Simulation summary

PBEsol predicts that Mg6SnPbNF (F-43m) (remark: without LO-TO splitting) has a highest optical phonon frequency at Γ of 481 cm⁻¹.
SCAN+rVV10 predicts that NbMo7 (P4/mmm) has a volume of 15.8 A^3/atom.
As measured, Zr2Si (I4/mcm) has a volume of 19.39 Å³/atom (diffraction). optB88-vdW gives dizirconium silicide (Zr2Si) (I4/mcm) a volume of 19.6 A^3/atom.
PET-OMat-S+D3(BJ) (machine-learned potential) gives GaAl3InBAs6 (Cm) a longitudinal wave velocity of the polycrystalline aggregate of 5.190 km s⁻¹, a transverse elastic wave velocity in the polycrystal of 2.869 km s⁻¹ and an elastic-constant Debye temperature TD of 339.5 K.